We ran LDA on TaNb3C2N2 (space group Cm, #8) (uniaxial strain ∥ [010]: +1%) and found that its computed band-gap energy is 0.0 eV.
We ran PET-MAD-S 1.6 (machine-learned potential) on Al6PAs2Sb3 (space group Pm, #6) and found that its average volume per atom is 26 Å³/atom.
We ran LDA on CoNi2B3 (space group Amm2, #38) and found that its density of states N(E) averaged over approximately EF ± 0.4 eV is 0.410 states/eV per atom.
We ran SevenNet-0 (machine-learned potential) on PbMgZr2O6 (space group R3m, #160) and found that its average volume per atom is 15 Å³/atom.
When MgZnO2 (space group Pmn21) (+3% uniaxial strain along [010], other dimensions held) is calculated with PBE+D3(BJ) (remark: doubtful), the harmonic mean of the directional hole effective masses is 0.950 m₀.
We ran PBEsol on NiFe (space group Pmmn, #59) (-2% biaxial strain parallel to (001)) and found that its longest Fe bond length in the first coordination shell is 2.628 Å and its strain along the (001) plane normal is 2.005 %.
When high quartz (silica) (-1% biaxial strain parallel to (0001)) is calculated with PET-OMat-S (machine-learned potential), the average volume per atom is 14 Å³/atom. Experiment gives unstrained SiO2 (P6222) a volume of 13.23 Å³/atom (diffraction).
We ran r2SCAN on NaAg2FeO3 (space group P42/mnm) and found that its magnetic moment is 0.0 μB/atom.
We ran PET-OMat-S (machine-learned potential) on Al3PAsSb (space group Imm2, #44) and found that its average volume per atom is 25 Å³/atom.
We ran PBEsol on InGaSn2O6 (space group R3, #146) (remark: doubtful: it includes the strain energy of another functional's geometry) and found that its enthalpy of formation is -1.5 eV atom⁻¹.
We ran MACE-MPA-0 (machine-learned potential) on Ga2Al2N2AsP (space group P2, #3) (+1% biaxial strain parallel to (001)) (remark: doubtful: it relaxed to a cell whose proportions differ from the given one's by over 8%) and found that its E(ε) − E(0) is 1.190 meV per atom and its mean in-plane stress σ∥ (positive = tensile) is 1.195 GPa.
When Sc3In3GaN7 (space group R3m, #160) (+0.75% biaxial strain parallel to (0001)) is calculated with SCAN, the conduction-band effective mass is 0.36 m₀.
We ran PET-MAD-S 1.6 (machine-learned potential) on NbTiGeSi3 (space group C2, #5) and found that its enthalpy of formation is -0.5 eV atom⁻¹.
We ran r2SCAN on cubic vanadium carbide (remark: without LO-TO splitting) and found that its highest phonon wavenumber at q = 0 (without LO–TO splitting) is 534 cm-1.
We ran PET-OMAD-S (machine-learned potential) on Al2NP (space group P-4m2, #115) (+1.6% biaxial strain parallel to (110)) (remark: without LO-TO splitting) and found that its highest phonon wavenumber at q = 0 (without LO–TO splitting) is 542 cm-1.
When epsilon-FeSi-type nickel monosilicide is calculated with PBE, the density of states N(E) averaged over approximately EF ± 0.2 eV is 0.338 states/eV per atom.